Task: estimate the DFT (r2SCAN) result for V$_2$La$_2$N$_5$ (C2/m, #12).
Answer: reflectivity (450 nm) 36 %, reflectivity (550 nm) 31 %, reflectivity (633 nm) 28 % and reflectivity (650 nm) 27 %

Q: What does DFT (r2SCAN) give for Hg-1223 (Hg-1223)?
A: The pressure derivative of the band gap is 1.9 meV/GPa, the theoretical dE_g/d ln V is -0.18 eV, the theoretical volume deformation potential of the minimum direct band gap is -1.17 eV, the volume scaling exponent of the magnetic moment is 0.19 and the bulk modulus (K) is 91.6 GPa.
Measurements on Ba2Ca2Cu3HgO8 (Hg-1223, P4/mmm) find a bulk modulus of 92.6 GPa (optimally doped).

Q: What does DFT (r2SCAN) give for Bi$_3$Ba$_5$O$_{11}$ (Amm2, #38)?
A: The Ba 5d partial density of states at the Fermi level per eV per Ba atom is 0.004, the Bi 6s partial density of states at the Fermi level per eV per Bi atom is 0.038, the Bi 6p partial density of states at the Fermi level per eV per Bi atom is 0.009 and the O 2p partial density of states at the Fermi level per eV per O atom is 0.029.

Q: What does DFT (r2SCAN) give for Pt$_3$Zr$_2$Si$_4$ (Cmce, #64)?
A: The abs. cross section per particle volume (small sphere in water, 400–700 nm) is 12 μm²/μm³ and the abs. cross section per particle volume (small sphere in water, 700–1350 nm) is 4.0 μm²/μm³.

Q: What does r²SCAN+rVV10 give for GaPt$_2$Se$_3$ (P$\bar{3}$m1, #164)?
A: The nearest-neighbour Pt–Se distance is 2.47 Å and the nearest-neighbour Pt–Ga distance is 2.65 Å.

Task: estimate the r²SCAN+U result for Ti$_2$CrSr$_3$O$_9$ (C2/m, #12).
Answer: magnitude of e²qQ/h at the Ti site 6.85 MHz and position of the highest-frequency peak in the titanium NQR spectrum 1.47 MHz

Task: estimate the DFT (r2SCAN) result for ZnAgCu (P4/nmm, #129).
Answer: stiffness matrix element C$_{11}$ 139 GPa, stiffness matrix element C$_{12}$ 109 GPa, stiffness matrix element C$_{13}$ 114 GPa, stiffness matrix element C$_{33}$ 131 GPa, stiffness matrix element C$_{44}$ 68.7 GPa and stiffness matrix element C$_{66}$ 71.1 GPa

Q: What does hybrid DFT (HSE06) give for Mg$_3$SbN (Pm$\bar{3}$m, #221)?
A: The theoretical smallest direct gap is 1.56 eV, the bandgap calculated with spin–orbit coupling (SOC) is 1.25 eV and the theoretical direct band gap with SOC is 1.40 eV.
When Mg3SbN (Pm-3m) is measured, the smallest direct gap is 1.3 eV (film, 295 K, optical absorption onset).

Task: estimate the DFT (r2SCAN) result for Ni$_2$HfSi$_3$ (I4/mmm, #139).
Answer: ρλ figure of merit along the worst transport axis 48.3 ×10⁻¹⁶ Ω m²

Task: estimate the hybrid DFT (HSE06) result for PbSrO$_2$ (P2$_1$/m, #11).
Answer: theoretical smallest direct gap 3.43 eV, bandgap calculated with spin–orbit coupling (SOC) 3.13 eV and theoretical direct band gap with SOC 3.38 eV

Task: estimate the DFT (r2SCAN) result for Zn$_{22}$Hf (Fd$\bar{3}$m, #227).
Answer: formation energy per atom -0.06 eV atom⁻¹

Task: estimate the r²SCAN+rVV10 result for RbAgBaI4 (P21/m).
Answer: formation energy per atom -1.45 eV atom⁻¹

Q: What does r²SCAN shifted to the HSE06 gap give for ZnNa$_2$S$_2$ (P2$_1$/c, #14)?
A: The n (λ = 589 nm, E at 27° to c) is 2.09, the n$_b$(589 nm) is 2.13 and the refractive index at 589 nm for light polarized at 30° to a is 2.15.

Task: estimate the DFT (r2SCAN) result for RaAl(BO3)F2 (P63/m).
Answer: valence-band hole effective mass within the ab plane 4.5 m0 and hole effective mass along c 23 m0

Q: What does r²SCAN+U give for NaGe$_2$VO$_6$ (C2/c, #15)?
A: The Ge 4s orbital occupancy per atom is 0.5, the centroid of the occupied Ge 4s PDOS (E$_{VBM}$ = 0) is -8.96 eV, the Ge 4p orbital occupancy per atom is 1.0, the centroid of the occupied Ge 4p PDOS (E$_{VBM}$ = 0) is -5.87 eV, the V 3d orbital occupancy per atom is 3.1 and the centroid of the occupied V 3d PDOS (E$_{VBM}$ = 0) is -2.04 eV.

Q: What does r²SCAN shifted to the HSE06 gap give for W$_2$Ba$_6$ON$_6$ (R$\bar{3}$, #148)?
A: The RI (long-wavelength limit) is 2.42, the high-frequency dielectric constant is 5.84, the index of refraction n for 589 nm light is 2.28, the birefringence Δn at long wavelengths is 0.235, the Δn(589 nm) is 0.395 and the E$_{onset}$ (direct absorption, α = 1/μm) is 1.78 eV.

Q: What does r²SCAN+rVV10 give for CdTbRbTe$_3$ (Cmcm, #63) (remark: 4f levels left out)?
A: The pressure derivative of the band gap is -103 meV/GPa, the theoretical dE_g/d ln V is 2.18 eV, the theoretical volume deformation potential of the minimum direct band gap is 0.93 eV and the bulk modulus (K) is 21.1 GPa.

Q: What does DFT (r2SCAN) give for GaWHf (Pmmn, #59)?
A: The dip position in the reflection spectrum is 580 nm and the reflectivity at the dip wavelength is 48 %.

Q: What does DFT (r2SCAN) give for Co$_3$Ge (P6$_3$/mmc, #194)?
A: The nearest-neighbour Co–Co distance is 2.50 Å and the nearest-neighbour Co–Ge distance is 2.51 Å.

Q: What does DFT (r2SCAN) give for Pt$_3$TaMg$_2$Sb$_3$ (Cc, #9)?
A: The pressure derivative of the band gap is 45.4 meV/GPa, the theoretical dE_g/d ln V is -5.53 eV, the theoretical volume deformation potential of the minimum direct band gap is -5.53 eV and the bulk modulus (K) is 122 GPa.

Task: estimate the r²SCAN+U result for Cd5V3O(PO4)6 (C2/c).
Answer: nearest-neighbour P–O distance 1.52 Å, nearest-neighbour V–O distance 1.60 Å and nearest-neighbour Cd–O distance 2.23 Å

Task: estimate the r²SCAN+rVV10 result for C$_{28}$H$_{24}$O$_4$ (P$\bar{1}$, #2).
Answer: conduction-band effective mass 6.70 m0

Q: What does DFT (r2SCAN) give for SrFeGa4 (Pmma)?
A: The main component V$_{zz}$ of the EFG tensor at Sr is 2.03 ×10²¹ V/m², the quadrupole asymmetry parameter for strontium is 1, the magnitude of e²qQ/h at the Sr site is 15.0 MHz, the position of the highest-frequency peak in the strontium NQR spectrum is 2.28 MHz, the main component V$_{zz}$ of the EFG tensor at Fe is -4.36 ×10²¹ V/m² and the quadrupole asymmetry parameter for iron is 0.53.

Q: What does DFT (r2SCAN) give for Mg2Rh2Si (P4/mbm)?
A: The real dielectric function ε$_1$(633 nm) is 6.6 and the ε$_2$ at 633 nm is 15.